GGA-PBE predicts that zinc telluride (ZnTe) has a compression modulus of 44 GPa. Measurements on it find a bulk modulus of 50.6 GPa (zinc blende (ZnTe-I), powder, high-pressure XRD).
GGA-PBEsol predicts that AlGaInSb$_{3}$ [P3m1, No. 156] has a compression modulus of 49 GPa.
GGA-PBE predicts that W$_{3}$Mo$_{5}$ [Im-3m, No. 229] has an average volume per atom of 15.9 Å3/atom.
PET-OMat-S (machine-learned potential) gives InBAsSb [Pmm2, No. 25] (remark: doubtful: it relaxed to a cell whose proportions differ from the given one's by over 8%) an arithmetic mean of the Voigt and Reuss shear moduli of 14.41 GPa and a VRH Young's modulus of 39.98 GPa.
GW (G0W0@PBE) predicts that rocksalt strontium selenide (P = 8 GPa) has a computed min. direct gap of 3.809 eV. Experimentally, SrSe (NaCl structure, Fm-3m) at ambient pressure has a smallest direct gap of 4.47 eV (2 K, at X).
r²SCAN predicts that GaAlAs$_{2}$ [Pm, No. 6] (remark: doubtful: it includes the strain energy of another functional's geometry) has an E$_{f}$ of -0.53 eV/atom.
AM05 predicts that a sheet of Mo2ReS6 (remark: doubtful: it includes the strain energy of another functional's geometry) has an E$_{f}$ of -0.70 eV/atom.
LDA predicts that Cu$_{2}$Li [P6/mmm, No. 191] has a D(E) averaged from about 0.2 eV below to about 0.2 eV above E$_{F}$ of 0.272 states/eV per atom and an average Fermi velocity of 10.03 10⁵ m/s.